Simulation summary

According to PBEsol, Hf2TiC3 (Immm) has a density of 10.61 g/cm³, a mean distance to the nearest neighbour of 2.235 Å, a lattice constant a of 3.192 Å, a lattice constant b of 4.522 Å, a lattice constant c of 9.560 Å and a mean distance from Ti to its 6 nearest neighbours of 2.232 Å.
At the LDA level, Co2AlGa (P4/mmm) shows a volume of 11.0 Å³ per atom.
At the r2SCAN+D3(BJ) level, As2Se3 (C2/m) shows a calculated smallest direct gap of 0.781 eV. Experiment gives As2Se3 (phase not stated) a smallest direct gap of 2.0 eV (single crystal, 300 K, optical absorption).
According to r2SCAN, α-alane (AlH3) has a calculated smallest direct gap of 3.430 eV. As measured, it has an optical gap of 3.72 eV (powder, UV-vis diffuse reflectance absorption edge).